monoclinic NiAl₂ (C2/m), -1.5% biaxial strain parallel to (001)
functional: PET-OMat-S (machine-learned potential)
energy relative to the unstrained cell: 3.570 meV/atom
mean in-plane stress, positive in tension: -2.908 GPa

YGe2TaO6 (Fm-3m), on the lattice of ScGe2TaO6
functional: mBJ
calculated smallest direct gap: 2.506 eV

CaGe6N8 (Imm2)
functional: GLLB-SC
hole mass (harmonic mean over directions): 1.790 m_e

rhombohedral LaLuScAlO₆ (R3)
functional: WC
calculated smallest direct gap: 3.761 eV

La5Pb3 (P63/mcm)
functional: AM05
density of states within about 0.4 eV of the Fermi level: 1.041 states/eV per atom

tetragonal BaRu₂P₂ (I4/mmm)
functional: LDA
density of states within about 0.2 eV of the Fermi level: 0.338 states/eV per atom

rhombohedral Mg₂ZrGeO₆ (R3)
functional: LDA
formation energy: -3.00 eV/atom

cubic perovskite PbTiO₃
functional: LDA
formation energy: -2.67 eV/atom
measured: PbTiO3 (distorted CaTiO3 type, P4mm): formation enthalpy -286.5 kcal/mol (298 K)

orthorhombic InPO₄ (Pnma), under uniaxial strain of -1.2% in the [010] direction
functional: GGA-PBEsol
energy relative to the unstrained cell: 0.871 meV/atom
uniaxial stress, positive in tension: -1.572 GPa

rhombohedral Pb₂SSe (R3̄m), pressurized to 0.5 GPa
functional: LDA
volume: 25.5 Å³/atom

monoclinic Cu₆SnMoS₈ (Pm), +1% biaxial strain parallel to (001)
functional: GGA-PBEsol
energy relative to the unstrained cell: 1.272 meV/atom
mean in-plane stress, positive in tension: 1.207 GPa

trigonal In₂AlN₃ (P3̄m1)
functional: GGA-PBE
density: 7.193 g/cm³
mean distance to the nearest neighbour: 2.222 Å
lattice constant a: 3.179 Å
lattice constant c: 7.877 Å
mean distance from the In site to its 6 nearest neighbours: 2.320 Å

orthorhombic Ag₃Cu₃SnSb (Pmm2)
functional: GGA-PBEsol
formation energy: 0.06 eV/atom

rhombohedral NaInS₂ (R3̄m), ε_biax = +3% in the (0001) plane, all other strains zero
functional: GGA-PBEsol
mean distance to the nearest neighbour: 2.741 Å
shortest distance from In to its first shell of neighbours: 2.673 Å
longest distance from In to its first shell of neighbours: 2.673 Å

AlBP2 (C2/m), at 4 GPa
functional: rev-vdW-DF2
density of states within about 0.2 eV of the Fermi level: 0.242 states/eV per atom

SnSb2Te4 (R-3m)
functional: HSE06
calculated band gap: 0.29 eV

CuZr (Cmcm), +3% uniaxial strain along [001]
functional: MS2
density of states within about 0.2 eV of the Fermi level: 0.960 states/eV per atom
mean Fermi velocity: 2.362 10⁵ m/s

hexagonal BaSrGe₂S₆ (P6̄m2)
functional: MACE-MPA-0 (machine-learned potential)
formation energy: -0.89 eV/atom

hcp Mg (P63/mmc)
functional: GGA-PBE
density of states within about 0.2 eV of the Fermi level: 0.375 states/eV per atom
mean Fermi velocity: 10.18 10⁵ m/s

monoclinic PdPTe (Cm), under uniaxial strain of -2% in the [100] direction
functional: LDA
longest distance from Te to its first shell of neighbours: 2.813 Å
mean transverse strain: 0.852 %

GeSSe (P3m1)
functional: r²SCAN+rVV10
volume: 21.4 Å³/atom

rhombohedral ZnCl₂ (R3̄m), pressurized to 0.5 GPa
functional: PET-MAD-S 1.6+D3(BJ) (machine-learned potential)
volume: 20.6 Å³/atom
measured: ZnCl2 (P21/c) at ambient pressure: volume 25.10 Å³/atom (diffraction)

orthorhombic Cs₂SnBr₃I₃ (Fmm2), +4.5% [001]/[010] shear strain
functional: PET-OMat-S (machine-learned potential)
energy relative to the unstrained cell: 1.011 meV/atom
shear stress: 0.177 GPa

triclinic AgBiTa₄O₁₂ (P1̄)
functional: SevenNet-0 (machine-learned potential)
lowest optical phonon at the zone centre (negative if imaginary): 46.30 cm⁻¹